Computed values

Crystal	Space group	Case	Theory	Remark	Result	experimental value
Mo	Im-3m	(110) surface, 6.7 Å film	DFT (PBE)	-	D(E) averaged from about 0.2 eV below to about 0.2 eV above E_F 1.012 states/eV per atom	-
Zn6S5Se	P3m1	Al substituting for Zn (site 4 of 6), 1 in 18	MACE-MPA-0+D3(BJ) (machine-learned potential)	-	ΔE_sub -0.30 eV	-
Sn₃S₄Se₂	-	Cl_S center (site 2 of 4) in a sheet, 1-in-12 replacement	DFT (PBEsol)	-	lattice parameter along the a axis 3.733 Å; lattice parameter b 19.20 Å; thickness excluding van der Waals radii 3.183 Å; avg. dopant–NN distance (3 neighbors) 2.771 Å; ΔA_atom/A_atom 0.708 %	-
zircon-type LuVO4	I41/amd	-	r2SCAN meta-GGA	-	m_e* 1.17 mₑ	-
palladium nickel silicide PdNiSi₂	No. 31	(100) surface plane, film thickness 8.5 Å	DFT (PBEsol)	-	γ_surf 1.81 J m⁻²	-
Si	No. 12	(001) surface plane, H-capped slab of thickness 14.1 Å	DFT (PBE)	-	E_vac − E_VBM 4.68 eV	-
Ga₃As₂Sb	No. 119	(100) surface plane, film thickness 10.3 Å	HSEsol	-	electron affinity 3.95 eV	-
lanthanum rhodium silicide LaRhSi₃	No. 107	(100) surface plane, film thickness 10.6 Å	DFT (PBEsol)	-	γ_surf 1.34 J m⁻²	-
indium aluminum nitride InAlN₂	No. 156	Cd_In center, +1.5% biaxial strain in the (0001) plane (indexed on the ordered cell), 1 in 9	revPBE+D3(BJ)	doubtful: the moment doesn't fit the electron count, so bands are partly filled on this k-mesh	net spin magnetisation per cell 0.869 Bohr magnetons; maximum local spin moment 0.201 Bohr magnetons	-
CoAl intermetallic	-	(110) thin film, around 10 angstroms thick, outermost aluminum swapped out for platinum	r²SCAN+rVV10	-	D(E) averaged from about 0.2 eV below to about 0.2 eV above E_F 0.578 states/eV per atom; DOS spin polarization near E_F -40.03 %; maximum local spin moment 1.878 Bohr magnetons	-
Mn3Sn	P63/mmc	(0001) surface, 8.6 Å film	r2SCAN meta-GGA	doubtful	work function φ 4.16 eV	-
tetradymite-type Sb₂SeTe₂	-	ultrathin sheet, 3L	PBE+D3(BJ)	-	E_vac − E_VBM 4.64 eV	-
Ga2AlAs2Sb	P3m1	(11-20) surface, 10.3 Å film	DFT (PBEsol)	-	γ_surf 0.62 J m⁻²	-
InGa2Al3P6	P31m	-	TPSS	doubtful: it includes the strain energy of another functional's geometry	ΔH_f -0.49 eV per atom	-
potassium palladium carbide K₂PdC₂	No. 164	(11-20) surface plane, film thickness 5.2 Å	DFT-LDA	-	γ_surf 0.40 J m⁻²	-
BiVP₂Br₂	No. 6	v_P× center (next to 2 V), simulation box of 24 atoms	PBE+D3(BJ)	-	maximum change in position of a host atom 1.071 Å	-
Ga₂AlBAs₄	No. 156	(11-20) surface plane, film thickness 7.7 Å	PBE+D3(BJ)	-	electron affinity 3.98 eV	-
AuNiSn intermetallic	No. 139	(001) surface plane, film thickness 12.5 Å	PET-OMat-S (machine-learned potential)	-	γ_surf 0.56 J m⁻²	-
alpha-Sn	No. 227	(111) surface plane, H-capped slab of thickness 11.3 Å	DFT (PBEsol)	-	surface energy γ relative to the bulk crystal and gas-phase H₂ 0.391 J m⁻²	-
ZrTiSnSiO₈	No. 119	-	RPBE	-	calculated band-gap energy 2.44 eV	-
CdP2	Pna21	(010) surface, 11.0 Å film	r2SCAN meta-GGA	-	electron affinity 3.84 eV	-
CsPbBr2Cl	P4/mmm	-	DFT (PBEsol)	-	mass per unit volume 4.600 g/cm3; average nearest-neighbor distance ⟨d_NN⟩ 3.106 Å; mean interatomic distance between bromine and its 2 nearest neighbouring atoms 2.939 Å; mean interatomic distance between chlorine and its 2 nearest neighbouring atoms 2.796 Å	-
VWS2Se2	-	Fe substituting for W in a sheet, 16.7% Fe	r2SCAN meta-GGA	doubtful	work function φ 5.83 eV	-
Al₃BP₄	No. 215	-	r2SCAN meta-GGA	doubtful: it includes the strain energy of another functional's geometry	alloy formation enthalpy from the F-43m parent compounds AlP and BP 171.8 meV/atom	-
Ni5Zn2Al3	P4/mmm	Fe substituting for Ni (next to 8 Zn), 10% Fe	DFT (PBE)	-	lattice parameter along the a axis 2.857 Å; c 14.90 Å; avg. dopant–NN distance (8 neighbors) 2.537 Å; volumetric strain based on volume per atom 0.434 %	-
CuAu-ordered Ga₂PAs	-	-	DFT-LDA	-	calculated largest gap near E_F 1.013 eV; calculated highest occupied to lowest unoccupied eigenvalue gap 1.013 eV	Ga2PAs (alloy, F-43m): band gap 2.0 eV (300 K)
vanadium tungsten niobium sulfide VW₂NbS₈	No. 25	neutral vanadium antisite on the W site (site 2 of 2), 24-atom supercell, elemental reference states	r²SCAN+rVV10	doubtful: it includes the strain energy of another functional's geometry	ΔE_f -0.23 eV	-
tantalum niobium nitride TaNbN₂	No. 44	(010) surface plane, film thickness 5.7 Å	HSE06 hybrid DFT	doubtful: the step to a band edge, which was taken from another method's bands, may not hold here	calculated band-gap energy 0.00 eV	-
zinc-blende AlAs	F-43m	Se substituting for As, 1 in 16	mBJ	doubtful	net spin magnetisation per cell 0.008 Bohr magnetons; maximum local spin moment 0.000 Bohr magnetons	-
Cu₂SeSO₈	No. 38	-	DFT (PBE)	-	mean atomic volume 12.2 Å³ per atom	-
cobalt nickel silicide CoNiSi₂	No. 26	(010) surface plane, film thickness 11.7 Å	DFT (PBE)	-	D(E) averaged from about 0.2 eV below to about 0.2 eV above E_F 0.500 states/eV per atom	-
Ti3Co3SiGe2	P-6	-	DFT (PBE)	-	ΔH_f -0.66 eV per atom	-